Simulation summary

| compound | space group | system | functional | remark | theoretical band-gap energy [eV] | observed |
|---|---|---|---|---|---|---|
| TaNbZr2Si4 | Pmmm | at 2.5 GPa | PBEsol | - | 0.00 | - |
| tetragonal Hg4SSeTe2 | P-42m, No. 111 | - | r2SCAN0 | doubtful: the run may have ended in a false, metastable or unconverged electronic or spin state | 0.52 | - |
| monoclinic In3B3N5As | Cm, No. 8 | - | PBEsol | - | 0.00 | - |
| Al2PAs | R3m | on the lattice of Ga2PAs | HSE03 | - | 1.85 | - |
| tetragonal TiNbSr2O6 | P4/mmm, No. 123 | +0.5% biaxial strain in the (001) plane | PW91 | - | 0.00 | - |
| hexagonal ReMo3S8 | P-6m2, No. 187 | +2% uniaxial strain along [11-20], other dimensions held | GFN1-xTB (tight binding) | - | 0.00 | - |
| orthorhombic GeF2 | P212121, No. 19 | -4.5% biaxial strain in the (100) plane, other dimensions held | rev-vdW-DF2 | - | 4.16 | - |
| Sr2ZrRuO6 | I4/m | -1% biaxial strain in the (001) plane | LDA | - | 0.00 | - |
| willemite-II Si3N4 | - | at 10 GPa | HSE06@PBE | - | 5.60 | Si3N4 (amorphous) at ambient pressure: band gap = 5.0 eV (approximate value) |
| BaSrTi2O6 | Pm | +1.2% biaxial strain in the (001) plane | PBE | - | 1.96 | Ba0.5Sr0.5TiO3 (alloy, Pm-3m): optical gap = 3.05 eV (film, spin-coated at 5500 rpm on Si, annealed at 850 C, Tauc plot from reflectance) |
| Li2AuP | Cmcm | - | PBE | - | 0.00 | - |
| trigonal Sn3TiS5Se3 | P3m1, No. 156 | - | PBE+D3(BJ) | - | 0.24 | - |
| lacunar spinel AlMo4S8 | F-43m, No. 216 | +0.75% biaxial strain in the (001) plane | PBEsol | - | 0.00 | - |
| monoclinic ZnAu7 | P2/m, No. 10 | - | PW91 | - | 0.00 | - |
| cubic HfSnO3 | - | at 3 GPa | PBEsol | - | 1.69 | - |
| cubic TiFeLaCaO6 | F-43m, No. 216 | - | PBEsol | - | 0.00 | - |
| Ti2CdPb | Pmmm | +1.5% biaxial strain in the (001) plane | PBEsol | - | 0.00 | - |
| monoclinic InScO3 | C2/m, No. 12 | - | optB86b-vdW | - | 2.97 | - |
| WTe2 | - | sheet, -0.8% uniaxial strain in its plane, at right angles to a shortest lattice vector | HSE06@PBE | doubtful: the step to a band edge, which was taken from another method's bands, may not hold here | 1.72 | - |
| trigonal ordered HfS0.5Se1.5 | P3m1, No. 156 | - | LDA | - | 0.17 | HfS0.5Se1.5 (alloy, P-3m1): band gap = 1.35 eV (300 K, optical absorption edge) |
| ceria (CeO2) | - | +3% uniaxial strain along [111] | PW91 | - | 1.82 | unstrained CeO2 (cubic, Fm-3m): band gap = 3.2 eV |
| Ag5F3I2 | Immm | - | PBE+D3(BJ) | - | 0.00 | - |
| M'-TaYO4 | P2/c, No. 13 | - | LDA | - | 3.87 | optical gap = 5.1 eV (at an unstated temperature, from absorption and luminescence, on a powder) |
| Pt | Fm-3m | at 3 GPa | revPBE | - | 0.00 | Pt (Fm-3m) at ambient pressure: band gap = 0 eV (a metal, no gap) |